Simulation summary

We ran r2SCAN, against HSE06's band edges on tin on the antimony site (Sn_Sb) in CsSbSe2 (space group C2/c) and found that its defect's acceptor level, above the valence-band top is 1.27 eV and its defect's deepest level, from the nearer band edge is 1.23 eV.
We ran r2SCAN+U on Rb2NaCeF6 (space group Fm-3m) and found that its volume is 18.5 Å³/atom.
We ran DFT (r2SCAN) on Co12Al11P (space group C2/m) and found that its bulk modulus is 186 GPa.
When LaThB4C2 (space group R-3m) is calculated with DFT-PBEsol, the density is 7.38 g/cm³, the energy above competing phases is 0 meV/atom and the states at Fermi level is 0.23 per eV per atom.
We ran DFT-PBEsol on rock-salt HfN (space group Fm-3m) and found that its volume is 11.4 Å³/atom. Measurements on HfN (Fm-3m) find a volume of 11.53 Å³/atom (diffraction).
We ran DFT (r2SCAN) on Na13Nb4O17 (space group P-1) and found that its energy of formation is -2.34 eV/atom.
We ran DFT (r2SCAN) on KTi6C4O4 (space group P2_1/m) and found that its bulk modulus is 125 GPa.
When the (211) RhHg2 surface (space group P4/mmm) is calculated with r2SCAN+rVV10, the surface energy is 1.31 J/m2.
We ran r2SCAN+rVV10 on GeSe (space group Cmcm) and found that its shear modulus is 18 GPa and its Young's modulus is 46 GPa.
When K4ZnO3 (space group P-1) is calculated with hybrid DFT (HSE06), the calculated band gap is 3.24 eV.
We ran r2SCAN+rVV10 on Li2SiTeSe2 (space group Cmc2_1) and found that its density is 3.66 g/cm³, its energy above competing phases is 18 meV/atom and its cohesive energy is 3.53 eV/atom.
When the (001) CuO surface (space group P-1) is calculated with r2SCAN+U+rVV10 (remark: may be polar), the surface energy is 0.88 J/m2.
When ScMnCo (space group P4_122) is calculated with DFT (r2SCAN), the largest atomic moment is 3.22 μB, the magnetisation is 0.95 T, the size of the spin polarisation at Fermi level is 47 % and the lead of parallel spins over the best other order is 74 meV per magnetic atom.
We ran r2SCAN+U on the (10-10) MoO3 surface (space group P31c) and found that its surface energy is 0.35 J/m2.
When Cs3Ta18W12Sn2Sb4 (space group C2/m) is calculated with r2SCAN+rVV10, the mean surface energy of the equilibrium shape is 0.35 J/m², the share of the equilibrium shape on its main form of face is 89 %, the flatness of the equilibrium shape is 14.18, the elongation of the equilibrium shape is 1.11 and the sphericity of the equilibrium shape is 0.35.
When Mg11Ga18S36 (space group P1) is calculated with DFT (r2SCAN), the Young's modulus is 49 GPa.
We ran r2SCAN+rVV10 on MoGa6Al7Sb6As7O (space group P1) (remark: the magnetic order is undecided) and found that its lead of parallel spins over the best other order is -1 meV per magnetic atom.
When Ni8Ir (space group I4/mmm) is calculated with DFT (r2SCAN), the energy of formation is 0.01 eV/atom.
We ran r2SCAN+rVV10 on Ba2BiScO6 (space group Fm-3m) and found that its volume is 14.6 Å³/atom.
When ordered In0.5Al0.5F2 (space group C2/c) is calculated with DD-r2SCANH with spin-orbit coupling, the excess of the least direct gap over the band gap by DD-r2SCANH is 0.53 eV.
When GaS2 (space group P-1) is calculated with r2SCAN+rVV10, the depth of the self-trapped hole's level is 0.69 eV and the hole self-trapping energy is 0.25 eV.
When Cd2Zn2PSe2Br (space group P222_1) is calculated with r2SCANh, the net moment is 0.00 μB/atom.
When Zr32CuC31 (space group Pm-3m) (ISPIN = 1) is calculated with DFT (r2SCAN), the volume is 13.2 Å³/atom.
When NaDyMgSe3 (space group P2_1/c) is calculated with hybrid DFT (HSE06) (remark: 4f levels left out), the calculated band gap is 2.77 eV.
We ran DFT (r2SCAN) on the (130) Dy3Ni3Cu surface (space group Cmcm) (ISPIN = 1) and found that its work function is 3.30 eV.
When the (010) wurtzite-derived BeCN2 surface is calculated with DFT (r2SCAN), the surface energy is 1.37 J/m2.
We ran HSE06+D3 on Cs3LiAgCuTeS2 (space group P2_1/m) and found that its calculated least direct gap is 1.89 eV, its calculated band gap with spin-orbit coupling is 1.82 eV, its density is 5.18 g/cm³ and its energy above competing phases is 59 meV/atom.
We ran DFT (r2SCAN) on Ba18Y11BiMo6O54 (space group C2/m) and found that its volume is 15.5 Å³/atom.
We ran r2SCAN+rVV10 on the (0001) surface of BN (space group P-62c) and found that its surface energy is 0.18 J/m2.
When Ni2ZnAl (space group Fm-3m) is calculated with DFT (r2SCAN), the density is 7.47 g/cm³, the energy above competing phases is 7 meV/atom, the cohesive energy is 4.05 eV/atom and the states at Fermi level is 0.50 per eV per atom.
When Zn12Sn5Si7N24 (space group P1) is calculated with DFT (r2SCAN), the shear modulus is 97 GPa and the Young's modulus is 247 GPa.
When TiV19O20 (space group I4) is calculated with r2SCAN+U, the density is 5.46 g/cm³ and the energy above competing phases is 36 meV/atom.